Simulation summary

## Ga2InN3 (space group I-4m2), -1% isotropic strain within the (001) plane
PBE results
theoretical band gap: 0.80 eV

## Au2In3Sb (space group R3m), -1% biaxial strain in the (0001) plane
PBEsol results
theoretical band gap: 0.00 eV

## Al2SiO5 (space group Pnma), on the lattice of Ga2SiO5
rSCAN results
theoretical band gap: 4.93 eV
observed: unstrained Al2SiO5 (Pnma): band gap = 9.1 eV (single crystal, XPS valence edge plus core-level electron energy loss onset)

## BrHg2P, ultrathin sheet
HSE06 results
theoretical band gap: 0.25 eV

## θ-alumina (space group C2/m), +4.5% shear, axes [010] and [100]
r2SCAN results
theoretical band gap: 5.60 eV
observed: unstrained Al2O3 (θ, C2/m): band gap = 7.4 eV

## molybdenum (Mo) (space group I4/mmm)
PBE results
theoretical band gap: 0.00 eV
observed: Mo (Im-3m): band gap = 0 eV (a metal, no gap)

## GaAl2SbAs2 (space group P3m1)
HSE06 results
theoretical band gap: 0.56 eV

## AgLaO2 (space group R-3m)
HSEsol results
theoretical band gap: 4.16 eV